Simulation summary

LiFeGe2O6 [C2/c] | r2SCAN+U | cell volume per atom: 10.9 Å^3/atom [experimental value: LiFeGe2O6 (P21/c): volume = 11.13 Å³/atom (diffraction)]
orthorhombic Ba4NI4F [Pban] | r2SCAN+rVV10 | cell volume per atom: 36.1 Å^3/atom
orthorhombic CrKCl3 [Pnma] | DFT-PBE | cell volume per atom: 25.4 Å^3/atom
LaCuMgS3 [Cmcm] | HSEsol | cell volume per atom: 18.7 Å^3/atom
hexagonal NbKO2 [P63/mmc] | DFT-HSE06 | cell volume per atom: 12.5 Å^3/atom
Mo2BC [Cmcm] | DFT-PBE | cell volume per atom: 10.4 Å^3/atom
rhombohedral TcNiBa2O6 [R-3m] | r2SCAN+U | cell volume per atom: 13.5 Å^3/atom
monoclinic CdCuO2 [P21/m] | DFT-r2SCAN | cell volume per atom: 12.7 Å^3/atom
monoclinic Co4F15 [P2/m] | r2SCAN+U | cell volume per atom: 16.4 Å^3/atom
Na3AgO2 [R-3c] | r2SCAN+rVV10 | cell volume per atom: 15.2 Å^3/atom [experimental value: Na3AgO2 (Ibam): volume = 14.74 Å³/atom (diffraction)]
orthorhombic Nb2BiCsO7 [Amm2] | DFT-r2SCAN | cell volume per atom: 16.0 Å^3/atom
Na3Fe2CrO6 [C2/m] | r2SCAN+U | cell volume per atom: 10.5 Å^3/atom
hexagonal ZnYGe [P63/mmc] | DFT-r2SCAN | cell volume per atom: 20.1 Å^3/atom
BaSrSiO4 [Pnma] | DFT-r2SCAN | cell volume per atom: 14.8 Å^3/atom
Heusler Ni2NbGa [Fm-3m] | DFT-PBE | cell volume per atom: 13.4 Å^3/atom
orthorhombic Mn3Ca2Sr2O9 [Imm2] | DFT-r2SCAN | cell volume per atom: 12.3 Å^3/atom
hexagonal PdCoP [P-62m] | DFT-PBE | cell volume per atom: 12.3 Å^3/atom
NaBF4 [P21/m] | DFT-r2SCAN | cell volume per atom: 11.5 Å^3/atom [experimental value: NaBF4 (Cmcm): volume = 12.11 Å³/atom (diffraction)]
NaZnMnI5 [R3] | DFT-r2SCAN | cell volume per atom: 49.9 Å^3/atom
NbVF6 [R-3] | r2SCAN+U | cell volume per atom: 14.3 Å^3/atom
GeH3AsO6 [P63] | DFT-r2SCAN | cell volume per atom: 9.0 Å^3/atom
trigonal In2S [P-3m1] | r2SCAN+rVV10 | cell volume per atom: 24.8 Å^3/atom
tetragonal NiW [I41/amd] | DFT-r2SCAN | cell volume per atom: 13.3 Å^3/atom
hexagonal Al2Ni3Gd [P6/mmm] | DFT-r2SCAN | cell volume per atom: 14.8 Å^3/atom